First-principles data

Compound & Space group & System & observed & Theory & Calculated band gap [eV] \\
\hline
Mo$_2$SrSiGeC & P4mm & - & - & HSE & 0.0 \\
δ-Ga$_2$O$_3$ & - & - & Ga2O3 (monoclinic, C2/m): band gap = 4.9 eV & HSE & 4.3 \\
AlGa$_2$P$_2$As & Cm & -0.8% uniaxial strain along [100] & - & DD-PBE0 & 2.0 \\
In4AlAs5 & R3m & on the lattice of In4AlP5 & - & HSE & 1.3 \\
Ga$_4$N$_3$As & P3m1 & -3% uniaxial strain along [1-100] & - & HSE & 0.0 \\
Al$_3$GaN$_3$As & Amm2 & - & - & rSCAN & 0.0 \\
InLuK$_2$O$_4$ & P2/m & - & - & r²SCANh & 3.9 \\
Al$_2$Ru$_3$Mo & Cmmm & - & - & r²SCAN & 0.0 \\
CaCu$_2$GeS$_2$Te$_2$ & Fmm2 & - & - & HSE & 1.9 \\
Ag$_2$MgBa$_3$ & P4/mmm & on the lattice of Ca3MgAg2 & - & DFT-LDA & 0.0 \\
Li$_2$NaKSe$_2$ & P4mm & on the lattice of KNaLi2S2 & - & r²SCAN & 3.3 \\
BaO$_2$ & C2/m & - & - & DD-RSH-CAM & 5.7 \\
Nb$_2$Li$_2$Se$_3$S & P3m1 & - & - & LAK & 0.8 \\
CuPt-type AlInP$_2$ & - & +1% uniaxial strain along [0001] & Al0.5In0.5P (alloy, F-43m): smallest direct gap = 2.61 eV (film, 6e+17 carriers per cm³, p-type cladding layer in laser structure, photoreflectance) & r²SCAN & 1.6 \\
MoCaN$_2$ & P6$_3$/mmc & - & - & mTASK & 0.2 \\
VMoSe$_4$ & P$\bar{6}$m2 & on the lattice of MoVS4 & - & DFT-LDA & 0.0 \\
SrSi$_2$ & P6$_3$mc & - & SrSi2 (P4332): band gap = 0.04 eV (polycrystal, electrical transport) & optB88-vdW & 0.0 \\
NiLa$_2$As$_2$ & I4/mmm & - & - & HSE12 & 0.0 \\
GaCuTe$_2$ & P$\bar{4}$m2 & - & GaCuTe2 (I-42d): band gap = 1.24 eV (at about 300 K) & r²SCAN+D3(BJ) & 0.2 \\
scheelite-type ScVO4 & I41/a & -1.5% biaxial strain in the (001) plane & unstrained ScVO4 (I41/amd): optical gap = 3.49 eV (77 K, lowest band of the luminescence excitation spectrum) & DD-r²SCANH & 4.4 \\
A15 IrMo$_3$ & - & at 5 GPa & IrMo3 (Pm-3n) at ambient pressure: band gap = 0 eV (a metal, no gap) & HSE & 0.0 \\
CuAu-ordered AlGaN$_2$ & - & at 5 GPa & - & HSE & 4.4 \\
CaRaBaSeO$_6$ & F$\bar{4}$3m & - & - & WC & 2.2 \\
Rb$_{2}$KCl$_{3}$ & No. 164 & - & - & r²SCAN & 5.6 \\